* NaSnAs (P63mc): rev-vdW-DF2 (remark: without LO-TO splitting) highest zone-center phonon frequency 215 cm-1
* CuAu-ordered copper gallium sulfide (P-4m2): PET-OMAD-S (machine-learned potential) (remark: without LO-TO splitting) highest zone-center phonon frequency 334 cm-1; vs experiment: CuGaS2 (chalcopyrite, I-42d): highest zone-centre phonon = 372 cm⁻¹ (Raman spectroscopy)
* TaLaBa2O6 (R-3), (10-10)-plane biaxial strain: +2.4%: HSE06 (remark: without LO-TO splitting) highest zone-center phonon frequency 776 cm-1
* ZnBa2SeO6 (Fm-3m): PBEsol (remark: without LO-TO splitting) highest zone-center phonon frequency 612 cm-1
* Na2In3Br5 (C2/m): PBEsol (remark: without LO-TO splitting) highest zone-center phonon frequency 157 cm-1
* CdPb2S2Se (I4/mmm): PET-MAD-S 1.6 (machine-learned potential) (remark: without LO-TO splitting) highest zone-center phonon frequency 199 cm-1
* BiInSe2 (R3m): r2SCAN (remark: without LO-TO splitting) highest zone-center phonon frequency 158 cm-1
* MgZn2F6 (P-31m): r2SCAN (remark: without LO-TO splitting) highest zone-center phonon frequency 481 cm-1
* GaW2P (P4mm), keeping the W2SiP lattice: HSEsol (remark: without LO-TO splitting) highest zone-center phonon frequency 347 cm-1
* Cu2SrSiAs (I4mm): PET-OMAD-S (machine-learned potential) (remark: without LO-TO splitting) highest zone-center phonon frequency 326 cm-1
* PtCaP (P6_3/mmc): PBEsol (remark: without LO-TO splitting) highest zone-center phonon frequency 346 cm-1
* BaSrMg (F-43m): PET-MAD-S 1.6 (machine-learned potential) (remark: without LO-TO splitting) highest zone-center phonon frequency 146 cm-1